Simulation summary

formula & space group & case & experiment & method & remark & result \\
\hline
rhombohedral BaPdCuGa & R3m, no. 160 & - & - & HSE06 & - & volume 24 Å³/atom \\
Ta3Mo3Pt2 & R32 & - & - & HSE06 & without LO-TO splitting & highest zone-center phonon frequency 262 cm-1 \\
hexagonal TaAu$_2$Al & P6$_3$/mmc, no. 194 & fixed ZrAu$_2$Al cell & - & GGA-PBEsol & - & density of states within about 0.2 eV of the Fermi level 0.502 states/eV per atom \\
Zn2Ga2Sn2Bi5Sb & C2 & - & - & PET-OMat-S (machine-learned potential) & - & formation energy 0.1 eV/atom \\
tetragonal AgLaPt & P4/nmm, no. 129 & - & - & HSE06 & - & density of states within about 0.2 eV of the Fermi level 0.369 states/eV per atom \\
scheelite-type SrMoO$_4$ & - & +4.5% biaxial strain parallel to (100) & unstrained SrMoO4 (I41/a): highest zone-centre phonon 887 cm⁻¹ (powder, Raman) & GGA-PBEsol & without LO-TO splitting & highest zone-center phonon frequency 882 cm-1 \\
monoclinic CsK$_3$Au$_2$Sb$_2$ & Pm, no. 6 & - & - & r²SCAN & - & density 5.077 g/cm³; mean distance to the nearest neighbour 3.116 Å; lattice constant a 6.374 Å; lattice constant b 6.786 Å; lattice constant c 7.082 Å; β of the conventional cell 108.6 ° \\
Lu2BiSbO6 & R3 & +0.5% biaxial strain in the (0001) plane & - & PET-MAD-S 1.6 (machine-learned potential) & - & volume 16 Å³/atom \\
trigonal NbW$_2$RuN$_4$ & P3m1, no. 156 & - & - & GGA-PBEsol & - & lowest optical phonon at the zone centre (negative if imaginary) 77.27 cm⁻¹; resistivity from phonons at 300 K (in the basal plane) 35.35 μΩ cm; resistivity from phonons at 300 K (along c) 344.3 μΩ cm; electron-phonon coupling constant λ 1.043; electrons' mean free path at 300 K 2.093 nm \\
rhombohedral LaAlGa$_2$O$_6$ & R$\bar{3}$, no. 148 & - & - & HSE06+BSE & - & refractive index at 589 nm with excitons 1.929 \\
rhombohedral InAl$_4$P$_5$ & R3m, no. 160 & - & - & GGA-PBEsol & - & mean electron effective mass 0.33 m_e \\
tetragonal Y$_2$VAsO$_8$ & I$\bar{4}$m2, no. 119 & - & - & GW (G₀W₀@r2SCAN) & - & calculated band gap 5.9 eV \\